SCAN predicts that Pb3HfSn2O9 in Cmmm (on the lattice of Pb3HfTi2O9) (remark: doubtful) has a mean electron mass of 0.29 electron masses.
PBE0@PBE predicts that MoTe4Br in P-1 (at 2 GPa) has a computed smallest direct gap of 1.740 eV.
WC predicts that tetragonal Fe2GaMn in I4/mmm (+2.25% biaxial strain in the (001) plane, other dimensions held) has a density of states within about 0.4 eV of the Fermi level of 0.881 states/eV per atom and a largest spin moment on one atom of 2.299 μB.
HSE predicts that orthorhombic MnO6Sr2V in Pmm2 (on the lattice of Ba2MnVO6) has a net moment of 0.4 μB per atom.
optB86b-vdW gives hexagonal ordered GaTe0.5Se0.5 in P-6m2 (at 4 GPa) (remark: doubtful: the gap is so narrow that the bands may be crossed or inverted) a computed band gap of 0.1 eV. In the lab, GaTe0.5Se0.5 (alloy, monoclinic, C2/m) shows a band gap of 1.8 eV (nanostructure, photoluminescence).
SevenNet-l3i5 (machine-learned potential) predicts that hcp Nb in P63/mmc has an energy relative to the bcc structure of 100.3 meV/atom.
r²SCAN gives CaCuVF6 in P-31c a largest spin moment on one atom of 2.030 μB.
PBE+U gives monoclinic Cr2Cs4O7Rb2 in P21/c a largest spin moment on one atom of 1.950 μB.
GGA-PBEsol predicts that CoZnOSe in P3m1 (on the lattice of CoZnOS) has a density of states within about 0.2 eV of the Fermi level of 0.620 states/eV per atom, a mean Fermi velocity of 2.184 10⁵ m/s, a spin polarisation near the Fermi level of -74.43 % and a largest spin moment on one atom of 2.283 μB.
GFN1-xTB (tight binding) gives orthorhombic As2In3P in Pmm2 (+2% biaxial strain in the (001) plane, other dimensions held) (remark: without LO-TO splitting) a top optical phonon of 315 cm⁻¹.
DFT-LDA predicts that cubic perovskite CsF3Mg has a mean electron mass of 0.43 electron masses.
GGA-PBE gives monoclinic CGeSi2 in Cm (-3.6% biaxial strain in the (010) plane) a computed band gap of 0.0 eV.
GW (G₀W₀@PBE) predicts that tetragonal ordered ZnS0.5Se0.5 in P-4m2 (+3% biaxial strain in the (100) plane) has a computed smallest direct gap of 2.120 eV.
WC predicts that cubic AsB in F-43m (on the lattice of BP) has a mean electron mass of 0.28 electron masses.
EAM (force field) gives hexagonal Al6TaTi in P-6m2 (remark: without LO-TO splitting) a top optical phonon of 297 cm⁻¹.
GGA-PBE gives cubic ordered Sc0.5In0.5N in Fd-3m a mean electron mass of 0.24 electron masses.
HSE gives GeHf2O6 in C222 (-1% biaxial strain in the (100) plane) a computed band gap of 5.9 eV.
GGA-PBE predicts that 2H-CSi (-2% uniaxial strain along [1-100]) has a lattice constant a of 3.049 Å, a lattice constant c of 5.081 Å, a density of 3.217 g/cm³, a mean distance to the nearest neighbour of 1.873 Å, a shortest distance from Si to its first shell of neighbours of 1.873 Å and a longest distance from Si to its first shell of neighbours of 1.905 Å. Experimentally, unstrained CSi (2H wurtzite, P63mc) has a density of 3.2 g/cm³ (single crystal, X-ray density, X-ray diffraction). Experimentally, unstrained CSi (α, wurtzite, P63mc) has a = 3.081, c = 5.039 Å.
GGA-PBE gives LaAu in Cmcm (at 2 GPa) a density of states within about 0.2 eV of the Fermi level of 0.707 states/eV per atom and a mean Fermi velocity of 4.458 10⁵ m/s.
GGA-PBEsol predicts that Al6As2PSb3 in Cm (+0.75% shear strain between [100] and [010]) has a mean distance to the nearest neighbour of 2.480 Å, a shortest distance from P to its first shell of neighbours of 2.386 Å and a longest distance from P to its first shell of neighbours of 2.453 Å.
PBE+D3 gives cubic CdGa4MgO8 in F-43m (-2% biaxial strain in the (001) plane) (remark: doubtful) a hole mass (harmonic mean over directions) of 1.083 m_e.
PBE+D3(BJ) gives CdCl2-type NiCl2 in R-3m (-3% biaxial strain in the (0001) plane, other dimensions held) a hole mass (harmonic mean over directions) of 1.150 m_e, a largest spin moment on one atom of 1.429 μB, an energy relative to the unstrained cell of 15.82 meV/atom and a mean in-plane stress, positive in tension of -4.282 GPa. Experimentally, unstrained NiCl2 (CdCl2 type, R-3m) has an ordered moment of 2.11 μB (for Ni).
GFN1-xTB (tight binding) predicts that CoNi3Si4 in Pm (+3% uniaxial strain along [010]) (remark: doubtful: it relaxed to a cell whose proportions differ from the given one's by over 8%) has a volume of 13 Å³ per atom.
SevenNet-0 (machine-learned potential) gives rhombohedral CHf4N4Ti in R3m (-4.5% biaxial strain in the (10-10) plane, other dimensions held) an energy relative to the unstrained cell of 99.06 meV/atom and a mean in-plane stress, positive in tension of -35.25 GPa.